Calculated properties

4H-SiC (P63mc), Al substituting for Si (site 1 of 2), 1 in 16
functional: r2SCAN
lattice constant a: 3.083 Å
lattice constant c: 10.14 Å
mean distance from the doped site to its 4 nearest neighbours: 1.973 Å
change in volume per atom: 1.027 %

MnFeNi6 (Fm-3m), Zn substituting for Mn, 1 in 4
functional: PBEsol
density of states within about 0.4 eV of the Fermi level: 0.903 states/eV per atom
spin polarisation near the Fermi level: -25.71 %
net spin moment of the cell: 33.92 μB
largest spin moment on one atom: 3.086 μB

Fe3Ni, (111)-oriented film, ~8 Å thick
functional: PBE
density of states within about 0.2 eV of the Fermi level: 1.146 states/eV per atom
spin polarisation near the Fermi level: -53.72 %
largest spin moment on one atom: 2.691 μB

tetragonal ordered Mg0.5Zn0.5O (I41/amd), (001) face, 6.4 Å thick film
functional: PBE0@PBE
ionization energy: 6.24 eV

monoclinic ordered Cd0.75Hg0.25Se0.25S0.75 (Pm)
functional: r2SCAN
remark: doubtful: it includes the strain energy of another functional's geometry
energy of mixing from Cd3HgSe4 and Cd3HgS4 in the Pm structure: 8.788 meV/atom

orthorhombic antimony(III) selenide (Sb2Se3) (Pnma)
functional: SevenNet-0+D3(BJ) (machine-learned potential)
volume: 26.1 Å³/atom
expt.: volume 26.92 Å³/atom (diffraction)

monoclinic ordered Sn0.5Ge0.5O2 (C2)
functional: SevenNet-0 (machine-learned potential)
formation energy: -1.50 eV/atom

zinc-blende InSb (F-43m), (110) surface, 6.9 Å film
functional: PBEsol
ionization energy: 4.60 eV
expt.: ionisation energy 4.84 eV (single crystal, (110) face, 1x1 surface)

hexagonal TiCoSi (P-62m), (10-10) face, 15.6 Å thick film
functional: PBE
mean distance to the nearest neighbour: 2.409 Å
distance between the film's outermost nuclei: 14.54 Å
shortest distance between two atoms: 2.291 Å

tetragonal TaTiC2 (P4/mmm), (110) face, 4.4 Å thick film
functional: PBE
density of states within about 0.2 eV of the Fermi level: 0.364 states/eV per atom

hexagonal Nb3AlC2 (P63/mmc), Nb_{Al}[0] defect, 48-atom supercell, referenced to the pure elements
functional: PW91
remark: doubtful: it includes the strain energy of another functional's geometry
formation energy: 1.74 eV

Ge3Si5 (Pm)
functional: HSE06
calculated widest gap near the Fermi level: 1.008 eV
calculated gap between filled and empty levels: 1.008 eV